{"formula": "trigonal SnSi2", "sg": "P3m1, No. 156", "case": "keeping the GeSi2 lattice", "xc": "BLYP", "calculated bandgap energy [eV]": 0.21}
{"formula": "hexagonal MoWTe4", "sg": "P-6m2, No. 187", "case": "+1.5% biaxial (0001) strain at constant perpendicular cell length", "xc": "HSE06@PBE", "calculated bandgap energy [eV]": 1.09}
{"formula": "ZrNBr (zirconium nitride bromide)", "case": "ultrathin sheet, isotropic in-plane strain of +1%", "xc": "r2SCAN+rVV10", "calculated bandgap energy [eV]": 2.15}
{"formula": "monoclinic HfZrO4 (HZO)", "sg": "Pc, No. 7", "case": "biaxially strained by -1.6% in the (001) plane", "xc": "HSE06@PBE", "calculated bandgap energy [eV]": 6.04}
{"formula": "tetragonal TlAgCs2Cl6", "sg": "P4/mmm, No. 123", "observed": "TlAgCs2Cl6 (double perovskite, Fm-3m): band gap = 1.96 eV (direct, parity-forbidden transition)", "xc": "PBEsol", "calculated bandgap energy [eV]": 0.00}
{"formula": "orthorhombic Zn2CdMgO4", "sg": "Amm2, No. 38", "case": "uniaxial [100] strain of +2%", "xc": "PBE0@PBE", "calculated bandgap energy [eV]": 2.99}
{"formula": "rhombohedral Ge5SiN8", "sg": "R-3m, No. 166", "case": "+2.25% biaxial (11-20) strain at constant perpendicular cell length", "xc": "HSE06@PBE", "calculated bandgap energy [eV]": 2.65}
{"formula": "trigonal GeSi3", "sg": "P3m1, No. 156", "case": "+2.4% biaxial (0001) strain at constant perpendicular cell length", "xc": "PBE0", "remark": "doubtful: the step to a band edge, which was taken from another method's bands, may not hold here", "calculated bandgap energy [eV]": 1.63}
{"formula": "Bi2SnTe4", "case": "ultrathin sheet, keeping the GeBi2Te4 lattice", "xc": "LDA", "calculated bandgap energy [eV]": 0.80}
{"formula": "ZrTiO4", "sg": "P-4m2", "observed": "ZrTiO4 (alloy, Pbcn): band gap = 3.65 eV (diffuse reflectance at room temperature)", "xc": "WC", "calculated bandgap energy [eV]": 2.38}
{"formula": "hexagonal ZnMg2O3", "sg": "P-6m2, No. 187", "case": "biaxially strained by -0.5% in the (0001) plane", "xc": "mBJ", "calculated bandgap energy [eV]": 3.93}
{"formula": "monoclinic SnGeSiS6", "sg": "Cc, No. 9", "case": "external pressure of 3 GPa", "xc": "PBE0@PBE", "calculated bandgap energy [eV]": 3.35}
{"formula": "monoclinic GeSi2N4", "sg": "Pm, No. 6", "case": "biaxially strained by -2.4% in the (100) plane", "xc": "HSE06@PBE", "calculated bandgap energy [eV]": 5.60}
{"formula": "TiO2", "sg": "P3121", "observed": "TiO2 (phase not stated): band gap = 3.2 eV (bulk)", "xc": "HSEsol", "calculated bandgap energy [eV]": 4.89}
{"formula": "orthorhombic WSeTe", "sg": "Cmc21, No. 36", "xc": "r2SCAN+rVV10", "calculated bandgap energy [eV]": 0.90}
{"formula": "MnFeAs", "sg": "P4/nmm", "case": "+3% uniaxial strain along [110], other dimensions held", "xc": "PBE", "calculated bandgap energy [eV]": 0.00}
{"formula": "Ge3SiO8", "sg": "C2", "case": "+2% biaxial strain in the (001) plane", "xc": "HSE06@PBE", "calculated bandgap energy [eV]": 5.74}
{"formula": "monoclinic Al3Ga2P2As3", "sg": "Cm, No. 8", "xc": "HSE06@PBE", "calculated bandgap energy [eV]": 2.11}
{"formula": "face-centered cubic gold", "observed": "band gap = 0 eV (a metal, no gap)", "xc": "LAK", "calculated bandgap energy [eV]": 0.00}
{"formula": "hexagonal ZnCdSSe", "sg": "P-6m2, No. 187", "case": "keeping the PbZnSSe lattice", "observed": "Cd0.5Zn0.5S0.5Se0.5 (wurtzite, P63mc): band gap = 2.43 eV (film, 300 K, optical transmission)", "xc": "LDA", "remark": "doubtful: the gap is so narrow that the bands may be crossed or inverted", "calculated bandgap energy [eV]": 0.13}
{"formula": "orthorhombic Ni5Pt4Fe2Mn", "sg": "Pmm2, No. 25", "case": "uniaxial [100] strain of +1.5%", "xc": "PBEsol", "calculated bandgap energy [eV]": 0.00}
{"formula": "ZrMoPt4Si6", "sg": "Pm", "case": "+0.75% uniaxial strain along [001]", "xc": "PBEsol", "calculated bandgap energy [eV]": 0.00}
{"formula": "monoclinic Sr2SO5", "sg": "C2/m, No. 12", "xc": "HSE06@PBE", "calculated bandgap energy [eV]": 4.72}
{"formula": "tetragonal Al3PAs2", "sg": "I-4m2, No. 119", "xc": "HSE06", "calculated bandgap energy [eV]": 2.17}
{"formula": "cubic NbZrBaKO6", "sg": "F-43m, No. 216", "case": "biaxially strained by -0.8% in the (001) plane", "xc": "PBEsol", "calculated bandgap energy [eV]": 2.31}
{"formula": "YCI", "case": "ultrathin sheet, uniaxial ε = +1.5% along the shortest lattice translation", "xc": "LDA", "calculated bandgap energy [eV]": 0.00}
{"formula": "orthorhombic V2TaHfSi4", "sg": "Pmmm, No. 47", "xc": "revPBE", "calculated bandgap energy [eV]": 0.00}
{"formula": "wurtzite cadmium selenide", "sg": "P63mc, No. 186", "observed": "band gap = 1.74 eV (α, 298 K)", "xc": "LDA (VWN)", "calculated bandgap energy [eV]": 0.26}
{"formula": "cubic NbBiK2O6", "sg": "Fm-3m, No. 225", "xc": "HSE06@PBE", "calculated bandgap energy [eV]": 1.80}
{"formula": "KMnSe2", "sg": "C2/c", "xc": "PBEsol", "calculated bandgap energy [eV]": 0.00}
{"formula": "orthorhombic NiCo3Si8", "sg": "Cmmm, No. 65", "xc": "LDA", "calculated bandgap energy [eV]": 0.00}
{"formula": "rhombohedral HgPb3S4", "sg": "R-3m, No. 166", "xc": "PW91", "calculated bandgap energy [eV]": 0.56}